{"compound": "Ti₃NbFe", "space_group": "C2/m, #12", "system": "at 8 GPa", "method": "DFT (PBEsol)", "V/N [Å^3/atom]": 14}
{"compound": "FeAu₂In", "space_group": "Pmmm, #47", "method": "r2SCAN meta-GGA", "V/N [Å^3/atom]": 17}
{"compound": "TiAuGa", "space_group": "P6̄m2, #187", "method": "OFR2", "V/N [Å^3/atom]": 16}
{"compound": "C₁₆H₆Cl₂N₄", "space_group": "P2₁/c, #14", "system": "at 6 GPa", "measured": "C16H6Cl2N4 (P21/c) at ambient pressure: volume 11.69 Å³/atom (296 K, diffraction)", "method": "r2SCAN+D3(BJ)", "V/N [Å^3/atom]": 9}
{"compound": "MgBe₃SeTe₃", "space_group": "R3m, #160", "method": "PET-MAD-S 1.6+D3(BJ) (machine-learned potential)", "V/N [Å^3/atom]": 23}
{"compound": "Sr3Hg2P4", "space_group": "C2/m", "method": "vdW-DF3-opt2", "V/N [Å^3/atom]": 24}
{"compound": "CuRuAl₂", "space_group": "P4/mmm, #123", "method": "DFT (PBEsol)", "V/N [Å^3/atom]": 13}
{"compound": "Na2ZnBr4", "space_group": "Cmmm", "system": "+1% biaxial strain in the (001) plane", "measured": "unstrained Na2ZnBr4 (Pnma): volume 29.81 Å³/atom (diffraction)", "method": "PET-MAD-S 1.6 (machine-learned potential)", "V/N [Å^3/atom]": 29}
{"compound": "RePd₆Au₂", "space_group": "C2/m, #12", "method": "PET-OMat-S (machine-learned potential)", "V/N [Å^3/atom]": 16}
{"compound": "SrAg₂GeS₂Se₂", "space_group": "P1, #1", "method": "DFT (PBEsol)", "V/N [Å^3/atom]": 23}
{"compound": "Lu2NO", "space_group": "P4/mmm", "method": "r2SCAN meta-GGA", "V/N [Å^3/atom]": 13}
{"compound": "In₂CoNiSn₂", "space_group": "R3m, #160", "method": "DFT-LDA", "V/N [Å^3/atom]": 19}
{"compound": "Sn₄S₅Te₃", "space_group": "P3m1, #156", "system": "+2% uniaxial strain along [1-100]", "method": "rev-vdW-DF2", "V/N [Å^3/atom]": 26}
{"compound": "NiCo₃Al₄", "space_group": "P4/mmm, #123", "method": "DFT (PBEsol)", "V/N [Å^3/atom]": 11}
{"compound": "La2Pt3Hg3", "space_group": "Amm2", "system": "-2.4% biaxial strain in the (001) plane", "method": "PET-OMAD-S (machine-learned potential)", "V/N [Å^3/atom]": 22}
{"compound": "MgGeO₃", "space_group": "P2₁/m, #11", "system": "+3% uniaxial strain along [010]", "measured": "unstrained MgGeO3 (C2/c): volume 10.88 Å³/atom (293 K, diffraction)", "method": "rev-vdW-DF2", "V/N [Å^3/atom]": 12}
{"compound": "InBiSb₂S₃Te₃", "space_group": "Pm, #6", "method": "rev-vdW-DF2", "V/N [Å^3/atom]": 29}
{"compound": "AgAuCl₄", "space_group": "C2/m, #12", "measured": "AgAuCl4 (C2/c): volume 24.88 Å³/atom (diffraction)", "method": "rev-vdW-DF2", "V/N [Å^3/atom]": 26}
{"compound": "Sc4Sb2PTe", "space_group": "P4/mmm", "method": "r2SCAN+SOC", "V/N [Å^3/atom]": 24}
{"compound": "Mn₃Co", "space_group": "P6₃/mmc, #194", "method": "PET-OMat-S (machine-learned potential)", "V/N [Å^3/atom]": 11}
{"compound": "LaYCu₂Si₂", "space_group": "P3̄m1, #164", "method": "BEEF-vdW", "V/N [Å^3/atom]": 20}
{"compound": "WMoO₆", "space_group": "R3m, #160", "method": "HSE06 hybrid DFT", "V/N [Å^3/atom]": 14}
{"compound": "hexagonal FeGe", "space_group": "P6/mmm, #191", "measured": "FeGe (P213): volume 12.89 Å³/atom (diffraction)", "method": "HSE06 hybrid DFT", "V/N [Å^3/atom]": 16}
{"compound": "Sc₂C", "space_group": "P3̄m1, #164", "method": "r2SCAN meta-GGA", "V/N [Å^3/atom]": 18}